Calculated properties

crystal, symmetry, functional, average volume per atom [Å^3/atom], experiment
Li2O4Tc, "I-42d, #122", r2SCAN, 12.1, -
FeMnZr2, "P4/mmm, #123", r2SCAN, 17.8, -
AgF2, "Immm, #71", r²SCAN+rVV10, 13.6, AgF2 (Pbca): volume = 13.80 Å³/atom (diffraction)
C2S2ScY3, "P3m1, #156", r2SCAN, 18.2, -
Co6ZnGa5, Cmmm, r2SCAN, 11.7, -
CaCl6Tc, "C2/m, #12", r²SCAN+rVV10, 29.6, -
B2Rh5SnZn2, "P4/mbm, #127", r2SCAN, 13.1, -
S7Y8, "Fm-3m, #225", r2SCAN, 22.2, -
BaCa2O8P2, "R-3, #148", r2SCAN, 12.6, -
Au2GaGe, "R3m, #160", r2SCAN, 19.3, -
B2MgRh5Y2, "P4/mbm, #127", r2SCAN, 14.5, -
Hf2ZrZn, P2/m, r2SCAN, 20.4, -
MnO5PaRb, "Cc, #9", r²SCAN+U, 17.1, -
Ca2CuAg, P21/m, r2SCAN, 25.3, -
CaNiZn2, "Cmcm, #63", r2SCAN, 17.9, -
Mo3Cr, Fm-3m, r2SCAN, 14.8, -